tetragonal Al3Co2Cu (I4/mmm)
functional: DFT-HSE06
near-Fermi-level density of states (DOS, window half-width ≈ 0.4 eV): 0.307 states/eV per atom
Voigt–Reuss–Hill shear modulus: 94.19 GPa
E_VRH: 239.4 GPa
elastic tensor component C11: 330.6 GPa
elastic tensor component C12: 63.02 GPa
elastic tensor component C13: 140.6 GPa

rhombohedral VNiCo4S8 (R3m), (0001)-plane biaxial strain: +3%, cell clamped out of plane
functional: PBEsol+DMFT
long-time d-shell moment in the paramagnet (maximum over sites): 1.752 Bohr magnetons
maximum equal-time d-shell moment: 2.025 Bohr magnetons

K2VCl5Br (I4mm)
functional: PET-OMat-S (machine-learned potential)
lowest ω_opt(Γ) (< 0 if imaginary): -32.07 1/cm

Sn2BiSbS5 (Cmc21)
functional: DFT (LDA)
remark: doubtful: it includes the strain energy of another functional's geometry
enthalpy of formation: -0.40 eV/atom

orthorhombic Al2Zn3Y (Cmmm)
functional: DFT-r2SCAN
crystallographic density Dx: 5.402 g/cm³
nearest-neighbor distance averaged over all atoms: 2.663 Å
unit-cell edge length a: 5.476 Å
b-axis lattice constant: 9.200 Å
lattice parameter c: 4.137 Å
avg. 1NN shell distance (Zn site): 2.793 Å

trigonal Al3Ga3In2As8 (P3m1)
functional: PET-OMat-S (machine-learned potential)
elastic tensor component C44: 28.51 GPa
Poisson's ratio (Voigt–Reuss–Hill average): 0.263
Vickers hardness HV from an empirical formula: 5.010 GPa
aggregate compressional wave velocity VP: 4.720 km s⁻¹
polycrystalline transverse sound velocity: 2.678 km s⁻¹
Debye temperature derived from elastic moduli: 302.7 K

hexagonal ReUB3 (P63/mmc), uniaxially strained by +0.8% along [11-20]
functional: rMS-RPBEl
near-Fermi-level density of states (DOS, window half-width ≈ 0.2 eV): 0.699 states/eV per atom
E_strained − E_unstrained: 1.205 meV/atom
applied uniaxial stress (σ > 0 for tension): 4.166 GPa

trigonal Pt2TiSe5Te (P3m1)
functional: DFT-PBEsol
remark: doubtful: it includes the strain energy of another functional's geometry
enthalpy of formation: -0.54 eV/atom

cubic Zn4RuLa (F-43m)
functional: DFT-HSE06
remark: without LO-TO splitting
top zone-centre optical mode: 262 1/cm

hexagonal VTaGe (P-62m)
functional: MS-B86bl
near-Fermi-level density of states (DOS, window half-width ≈ 0.2 eV): 0.320 states/eV per atom
spin polarization near the Fermi level: -24.87 %
highest spin magnetic moment among all atomic sites: 1.273 Bohr magnetons

Ba2Zr2S5 (P4/mmm)
functional: DFT-r2SCAN
elastic tensor component C33: 70.61 GPa
elastic tensor component C44: 22.09 GPa
Poisson's ratio (Voigt–Reuss–Hill average): 0.282
aggregate compressional wave velocity VP: 4.897 km s⁻¹
polycrystalline transverse sound velocity: 2.698 km s⁻¹
Debye temperature derived from elastic moduli: 302.7 K

BaCa3O4 (Pm-3m), on the lattice of SrCa3O4
functional: DFT-r2SCAN
Debye temperature derived from elastic moduli: 532.3 K

monoclinic SnGaBa2As (P21/m)
functional: MACE-MPA-0 (machine-learned potential)
remark: without LO-TO splitting
top zone-centre optical mode: 233 1/cm

monoclinic Ni5Pt5Co2 (C2/m)
functional: PBEsol+DMFT
long-time d-shell moment in the paramagnet (maximum over sites): 1.383 Bohr magnetons
maximum equal-time d-shell moment: 1.831 Bohr magnetons
mass enhancement m*/m: 2.420

tetragonal Sn2Mn2U (I4/mmm)
functional: DFT-r2SCAN
remark: not the ground state; doubtful
cell volume per atom: 22.7 Å³ per atom

tetragonal NbBAsO (P4/nmm)
functional: DFT-PBEsol
cell volume per atom: 12.4 Å³ per atom

tetragonal AgW4 (I4/m)
functional: SevenNet-l3i5 (machine-learned potential)
cell volume per atom: 16.5 Å³ per atom

monoclinic BiAuTe (C2/c)
functional: PET-OMAD-S (machine-learned potential)
remark: doubtful: it relaxed to a cell whose proportions differ from the given one's by over 8%
cell volume per atom: 27.1 Å³ per atom

tetragonal perovskite TiBaO3
functional: DFT-PBEsol
cell volume per atom: 12.7 Å³ per atom
lab value: volume = 12.81 Å³/atom (298 K, diffraction)

monoclinic Ga4N2PAs (Cm)
functional: MACE-MPA-0 (machine-learned potential)
enthalpy of formation: -0.17 eV/atom

tetragonal Zr2TaHfGe2 (P4mm)
functional: LAK
near-Fermi-level density of states (DOS, window half-width ≈ 0.2 eV): 0.674 states/eV per atom

tetragonal CuW5 (P4/mmm)
functional: DFT-r2SCAN
near-Fermi-level density of states (DOS, window half-width ≈ 0.2 eV): 0.529 states/eV per atom

orthorhombic NaSbO3 (Cmcm)
functional: DFT-PBEsol
remark: doubtful
average ε∞: 4.438
directionally averaged long-wavelength refractive index: 2.107
lab value: NaSbO3 (R-3): refractive index = 1.75 (powder, commercial grade, about 95% pure)

tetragonal AgNb (P4/nmm)
functional: RPA@r2SCAN
enthalpy of formation: 0.24 eV/atom

Cr2Ir (Fd-3m)
functional: TM
cell volume per atom: 12.0 Å³ per atom

triclinic C6H3F5O3Se (P-1), at 1.5 GPa
functional: r2SCAN+D3(BJ)
unit-cell edge length a: 4.537 Å
b-axis lattice constant: 4.966 Å
lattice parameter c: 16.79 Å
crystallographic density Dx: 2.643 g/cm³
nearest-neighbor distance averaged over all atoms: 1.278 Å
distance from selenium to the closest atom in its first coordination shell: 1.657 Å

tetragonal ordered Sr0.5Ca0.5Te2 (P4/nbm)
functional: DFT-PBEsol
Voigt–Reuss–Hill shear modulus: 21.73 GPa
E_VRH: 54.97 GPa
elastic tensor component C11: 65.77 GPa
elastic tensor component C12: 43.24 GPa
elastic tensor component C13: 20.77 GPa
elastic tensor component C33: 56.40 GPa

rhombohedral Ti2S3 (R-3), uniaxially strained by -1.5% along [11-20]
functional: DFT-r2SCAN
unit-cell edge length a: 5.934 Å
lattice parameter c: 17.41 Å
crystallographic density Dx: 3.634 g/cm³
nearest-neighbor distance averaged over all atoms: 2.441 Å
distance from sulfur to the closest atom in its first coordination shell: 2.434 Å
longest S bond length in the first coordination shell: 2.464 Å
lab value: unstrained Ti2S3 (phase not stated): density = 3.584 g/cm³

monoclinic WZrS3Se (Pm), uniaxially strained by +4.5% along [001]
functional: rev-vdW-DF2
cell volume per atom: 20.7 Å³ per atom

Cu3AgAl3 (P1), P1 order with 42% unlike pairs
functional: PET-OMAD-S (machine-learned potential)
ΔE relative to the P1 ordered structure (50% unlike pairs): 2.574 meV/atom

tetragonal Pb3MgS2SeTe (I4mm), uniaxially strained by +1.6% along [110]
functional: TPSS
photon energy at which the absorption coefficient reaches 10 μm⁻¹: 1.578 eV
reflectance at 589 nm: 45.98 %
refractive index at a wavelength of 589 nm: 4.693
extinction coefficient at 589 nm: 1.530
refractive index at a wavelength of 193 nm: 1.218
extinction coefficient at 193 nm: 1.927

monoclinic PtPdCo6Cr8 (P2/m), in the Ti8Co6PdPt lattice
functional: DFT-r2SCAN
magnetic moment per atom: 1.68 μB per atom